Simulation summary

Formula; Symmetry; Method; Result; expt.
Ba3SrNb2O9; P63/m; r2SCAN shifted to the HSE06 gap; "n⊥c (λ = 589 nm) 2.03; n (E ∥ c, λ = 589 nm) 1.95"; -
orthorhombic CuNa2CsCl4; #63; r2SCAN+rVV10 shifted to the HSE06 gap; "refractive index along the a axis at 589 nm 1.71; refractive index for 589 nm light polarised parallel to the b-axis 1.69; n (E ∥ c, λ = 589 nm) 1.68"; -
monoclinic CeRb2O3; #12; r2SCAN shifted to the HSE06 gap; "index of refraction at 589 nm for light polarized perpendicular to the ab-plane 1.86; refractive index for 589 nm light polarised parallel to the b-axis 1.97; refractive index along the a axis at 589 nm 1.97"; -
trigonal Ga3NaO2F6; #164; r2SCAN shifted to the HSE06 gap; "n⊥c (λ = 589 nm) 1.53; n (E ∥ c, λ = 589 nm) 1.47"; -
Ba3SnAs4; Pnma; r2SCAN+rVV10 shifted to the HSE06 gap; "refractive index along the a axis at 589 nm 4.10; refractive index for 589 nm light polarised parallel to the b-axis 2.73; n (E ∥ c, λ = 589 nm) 3.49"; -
Ca3La4O9; R3; r2SCAN shifted to the HSE06 gap; "n⊥c (λ = 589 nm) 1.95; n (E ∥ c, λ = 589 nm) 1.92"; -
2H-MoSe2; -; r2SCAN+rVV10 shifted to the HSE06 gap; "n⊥c (λ = 589 nm) 4.72; n (E ∥ c, λ = 589 nm) 3.39"; refractive index 4.21 (layered, uniaxial, at 1550 nm, in the basal plane, spectroscopic ellipsometry), refractive index 4.93 (2H, at 590 nm, Kramers-Kronig reflectivity)
monoclinic Ag2Mo3O12Se; #14; r2SCAN shifted to the HSE06 gap; "index of refraction for 589 nm light polarized perpendicular to the bc-plane 2.27; refractive index for 589 nm light polarised parallel to the b-axis 2.32; n (E ∥ c, λ = 589 nm) 2.61"; -
Sn3S2Cl2; C2/m; r2SCAN+rVV10 shifted to the HSE06 gap; "refractive index at 589 nm for light polarized at 24° to a 3.07; refractive index for 589 nm light polarised parallel to the b-axis 3.27; refractive index at 38° from [001] at a wavelength of 589 nm 4.12"; -
triclinic C11H19N3O3; #1; r2SCAN+rVV10 shifted to the HSE06 gap; "index of refraction at 33° to the b-axis for a wavelength of 589 nm 1.58; refractive index at 589 nm for light polarized at 32° to a 1.62; refractive index at 54° from [001] at a wavelength of 589 nm 1.68"; -
Ti3Ni4Bi2Sb2; I-42m; r2SCAN shifted to the HSE06 gap; "n⊥c (λ = 589 nm) 4.86; n (E ∥ c, λ = 589 nm) 4.61"; -
tetragonal ReK3ClF6; #127; r2SCAN shifted to the HSE06 gap; "n⊥c (λ = 589 nm) 1.52; n (E ∥ c, λ = 589 nm) 1.53"; -
orthorhombic Ca3GeSe4; #25; r2SCAN+rVV10 shifted to the HSE06 gap; "refractive index along the a axis at 589 nm 3.42; refractive index for 589 nm light polarised parallel to the b-axis 2.88; n (E ∥ c, λ = 589 nm) 2.99"; -
monoclinic C3H3AgN2O3S; #14; r2SCAN+rVV10 shifted to the HSE06 gap; "refractive index at 589 nm for light polarized at 21° to a 1.69; refractive index for 589 nm light polarised parallel to the b-axis 1.83; refractive index at 22° from [001] at a wavelength of 589 nm 1.88"; -
rhombohedral PuCsBr6; #166; r2SCAN+rVV10 shifted to the HSE06 gap; "n⊥c (λ = 589 nm) 2.27; n (E ∥ c, λ = 589 nm) 2.71"; -
orthorhombic Cu2FrCl3; #63; r2SCAN+rVV10 shifted to the HSE06 gap; "refractive index along the a axis at 589 nm 1.86; refractive index for 589 nm light polarised parallel to the b-axis 1.85; n (E ∥ c, λ = 589 nm) 1.88"; -
orthorhombic VBaOF4; #43; r2SCAN+U shifted to the HSE06 gap; "refractive index along the a axis at 589 nm 1.73; refractive index for 589 nm light polarised parallel to the b-axis 1.65; n (E ∥ c, λ = 589 nm) 1.62"; -
orthorhombic Ag2LiRbBr4; #23; r2SCAN+rVV10 shifted to the HSE06 gap; "refractive index along the a axis at 589 nm 2.01; refractive index for 589 nm light polarised parallel to the b-axis 1.98; n (E ∥ c, λ = 589 nm) 1.88"; -
La3Ga5ZrO14; P321; r2SCAN shifted to the HSE06 gap; "n⊥c (λ = 589 nm) 1.92; n (E ∥ c, λ = 589 nm) 1.95"; -
tetragonal AcSbOS2; #129; r2SCAN+rVV10 shifted to the HSE06 gap; "n⊥c (λ = 589 nm) 2.37; n (E ∥ c, λ = 589 nm) 3.09"; -
rhombohedral Mn2Ra3O8; #166; r2SCAN+U shifted to the HSE06 gap; "n⊥c (λ = 589 nm) 2.05; n (E ∥ c, λ = 589 nm) 2.08"; -
trigonal RhNaCsCl6; #149; r2SCAN+rVV10 shifted to the HSE06 gap; "n⊥c (λ = 589 nm) 1.80; n (E ∥ c, λ = 589 nm) 2.04"; -
monoclinic HfThN2Se; #11; r2SCAN shifted to the HSE06 gap; "refractive index at 589 nm for light polarized at 12° to a 2.60; refractive index for 589 nm light polarised parallel to the b-axis 2.69; refractive index at 39° from [001] at a wavelength of 589 nm 2.76"; -
tetragonal PaK2Br2Cl4; #139; r2SCAN+rVV10 shifted to the HSE06 gap; "n⊥c (λ = 589 nm) 1.70; n (E ∥ c, λ = 589 nm) 1.72"; -